DFT results

## VO(AsO4) (P4/n)
r2SCAN+rVV10 results
volume per atom: 12 Å³ per atom
measured: VO(AsO4) (P21/c): volume 11.92 Å³/atom (298 K, diffraction)

## Au4Mg (I4/m)
DFT-r2SCAN results
volume per atom: 17 Å³ per atom

## CdF8HgPb2 (P4/mmm)
DFT-r2SCAN results
volume per atom: 15 Å³ per atom

## Ag2Lu6Na2Pd5 (I4/mmm)
r2SCAN+rVV10 results
volume per atom: 21 Å³ per atom

## BrTeY (Cmcm)
r2SCAN+D4 results
volume per atom: 35 Å³ per atom

## Ba2IrMnSi2 (P-4m2)
DFT-r2SCAN results
volume per atom: 28 Å³ per atom

## chalcopyrite AlCuSe2
r2SCAN+rVV10 results
volume per atom: 21 Å³ per atom
measured: volume 21.54 Å³/atom (diffraction)

## CaPd5 (P4/mmm)
DFT-r2SCAN results
volume per atom: 16 Å³ per atom
measured: CaPd5 (P6/mmm): volume 16.15 Å³/atom (diffraction)

## O2SeY2 (P-3m1)
DFT-HSE06 results
volume per atom: 17 Å³ per atom

## BaBi2O6 (P-31m)
DFT-r2SCAN results
volume per atom: 17 Å³ per atom

## FOY (Fddd)
DFT-PBEsol results
volume per atom: 13 Å³ per atom
measured: FOY (R-3m): volume 13.10 Å³/atom (diffraction)

## BaRh3AlP2 (P4/nmm)
DFT-r2SCAN results
volume per atom: 18 Å³ per atom